Calculated properties

Sn₂PtS₄Se₂, isolated sheet, strained -0.8% along both in-plane axes by PET-MAD-S 1.6 (machine-learned potential) (remark: without LO-TO splitting) -> ω_max(Γ) 320 cm-1
La₂AgZn [P4/mmm] by PET-OMat-S (machine-learned potential) (remark: without LO-TO splitting) -> ω_max(Γ) 112 cm-1
ordered ZnS₀.₅Se₀.₅ [P4̄m2] by r²SCAN (remark: without LO-TO splitting) -> ω_max(Γ) 285 cm-1
anatase-type zirconium dioxide, lattice fixed to that of SnO₂ by GGA-PBEsol (remark: without LO-TO splitting) -> ω_max(Γ) 621 cm-1 [experimental value: unstrained ZrO2 (monoclinic, P21/c): highest zone-centre phonon = 753 cm⁻¹ (powder, Raman spectroscopy)]
ordered InTe₀.₂₅Se₀.₃₇₅S₀.₃₇₅ [P3m1] by PET-OMat-S+D3(BJ) (machine-learned potential) (remark: without LO-TO splitting) -> ω_max(Γ) 253 cm-1
ordered CsCl₀.₅Br₀.₅ [P4/mmm], +3.6% isotropic strain within the (001) plane by GGA-PBEsol (remark: without LO-TO splitting) -> ω_max(Γ) 113 cm-1
rutile titanium dioxide, -3% isotropic strain within the (001) plane by GGA-PBE (remark: without LO-TO splitting) -> ω_max(Γ) 821 cm-1 [experimental value: unstrained TiO2 (rutile, P42/mnm): highest zone-centre phonon = 826 cm⁻¹ (B2g, highest Raman-active mode)]
CsCl-type CaTl [Pm3̄m], [001], [110] shear strain component = +3.38% by GGA-PBE (remark: without LO-TO splitting) -> ω_max(Γ) 133 cm-1
BaPbNb₂O₆ [P4/mmm] by SevenNet-l3i5 (machine-learned potential) (remark: without LO-TO splitting) -> ω_max(Γ) 535 cm-1
ordered In₀.₅Al₀.₅P₀.₅As₀.₅ [Pmm2] by PET-OMAD-S (machine-learned potential) (remark: without LO-TO splitting) -> ω_max(Γ) 397 cm-1
wurtzite indium antimonide by MACE-MPA-0+D3(BJ) (machine-learned potential) (remark: without LO-TO splitting) -> ω_max(Γ) 182 cm-1 [experimental value: InSb (zincblende, F-43m): highest zone-centre phonon = 179.6 cm⁻¹ (300 K, polarized micro-Raman)]
ordered Ga₀.₅Al₀.₅As₀.₅Sb₀.₅ [R3m], (0001) biaxial strain, ε∥ = +2%, ε⊥ = 0 by GGA-PBE (remark: without LO-TO splitting) -> ω_max(Γ) 303 cm-1